Computed values

Mg2PAs3 (Cmc21)
functional: GGA-PBEsol
remark: doubtful
ε∞ (isotropic average): 12.34
n∞ (orientational average): 3.512

WSnBaO₆ (P312, No. 149)
functional: LDA
ε∞ (isotropic average): 4.097
n∞ (orientational average): 2.024
birefringence Δn (ne − no): -0.271
softest optical mode frequency at q = 0 (negative if unstable): 71.11 cm^-1

SrBa₂H₃O₃Br₃ (R3, No. 146), +2% uniaxial strain along [11-20]
functional: r²SCAN+D3(BJ)
ε∞ (isotropic average): 3.024
n∞ (orientational average): 1.739

AlGaIn₃As₅ (Cm, No. 8)
functional: r²SCAN
remark: doubtful
ε∞ (isotropic average): 11.44
n∞ (orientational average): 3.382

AcLi₂BSe₄ (I4̄2m, No. 121)
functional: AK13
ε∞ (isotropic average): 5.373
n∞ (orientational average): 2.318

RbKLiAs (P21/m)
functional: r²SCAN
remark: doubtful
ε∞ (isotropic average): 5.461
n∞ (orientational average): 2.337

NbYO₄ (I4₁/amd, No. 141), +3% shear strain between [100] and [001]
functional: r²SCAN+D3(BJ)-ATM
ε∞ (isotropic average): 3.770
n∞ (orientational average): 1.942

AgAuZnCl4 (I-4)
functional: r²SCAN
ε∞ (isotropic average): 3.613
n∞ (orientational average): 1.901

HgBaSe₂ (Amm2, No. 38), -1% uniaxial strain along [100]
functional: EV93
ε∞ (isotropic average): 6.650
n∞ (orientational average): 2.579

BSeF (P3m1, No. 156)
functional: SOGGA
ε∞ (isotropic average): 4.812
n∞ (orientational average): 2.194
birefringence Δn (ne − no): -0.773

InSnRbBr₄Cl₂ (C2, No. 5), -2.4% biaxial strain in the (001) plane
functional: r²SCAN
ε∞ (isotropic average): 3.168
n∞ (orientational average): 1.780

Mg₂K₂AsP (P4mm, No. 99), 1 + 1 superlattice
functional: GGA-PBEsol
ε∞ (isotropic average): 6.504
isotropic average of the lattice thermal conductivity tensor at room temperature: 3.594 W m-1 K-1
κL (⊥ c, 300 K): 4.577 W m-1 K-1
c-axis component of the lattice thermal conductivity tensor at room temperature: 1.626 W m-1 K-1
isotropic average of the lattice thermal conductivity tensor at room temperature in the absence of isotopic disorder: 3.642 W m-1 K-1
n∞ (orientational average): 2.550

Zn₂HgMgTe₄ (I4̄, No. 82)
functional: GGA-PBEsol
remark: doubtful
ε∞ (isotropic average): 9.269
isotropic average of the lattice thermal conductivity tensor at room temperature: 2.605 W m-1 K-1
κL (⊥ c, 300 K): 2.752 W m-1 K-1
c-axis component of the lattice thermal conductivity tensor at room temperature: 2.312 W m-1 K-1
isotropic average of the lattice thermal conductivity tensor at room temperature in the absence of isotopic disorder: 2.637 W m-1 K-1
n∞ (orientational average): 3.044

Cu₃K₂RbCl₆ (C2/m, No. 12)
functional: r²SCAN
ε∞ (isotropic average): 2.212
n∞ (orientational average): 1.487

AgCsO₂ (Pmmm, No. 47)
functional: GGA-PBEsol
remark: doubtful
ε∞ (isotropic average): 5.630
n∞ (orientational average): 2.373

LaYCu2S4 (P-3m1)
functional: r²SCAN
ε∞ (isotropic average): 5.101
n∞ (orientational average): 2.259
birefringence Δn (ne − no): 0.193

SnZnNa₂S₄ (I4̄2m, No. 121)
functional: r²SCAN
ε∞ (isotropic average): 4.219
n∞ (orientational average): 2.054

ZrHfSr₂O₆ (Cm, No. 8)
functional: r²SCAN
ε∞ (isotropic average): 3.697
n∞ (orientational average): 1.923

PtLi₂Cs₂O₄ (C2/m, No. 12)
functional: GGA-PBEsol
remark: doubtful
ε∞ (isotropic average): 5.331
n∞ (orientational average): 2.309

TaNa₃S₄ (I4̄2m, No. 121)
functional: r²SCAN
ε∞ (isotropic average): 3.262
n∞ (orientational average): 1.806
birefringence Δn (ne − no): -0.012

CuAgSiSe3 (P21)
functional: GGA-PBEsol
remark: doubtful
ε∞ (isotropic average): 10.99
n∞ (orientational average): 3.315

chalcopyrite MgSiP₂
functional: GGA-PBEsol
remark: doubtful
ε∞ (isotropic average): 8.889
n∞ (orientational average): 2.981
lab value: electronic permittivity = 7.423 (single crystal, in the basal plane, ellipsometry)

In₃ZnAsTe₄ (P1, No. 1)
functional: r²SCAN+D4
remark: doubtful
ε∞ (isotropic average): 9.325
n∞ (orientational average): 3.054

PdNaCsH₂ (I4mm, No. 107), -0.75% biaxial strain in the (001) plane
functional: r²SCAN+D3(BJ)-ATM
remark: doubtful
ε∞ (isotropic average): 6.941
n∞ (orientational average): 2.635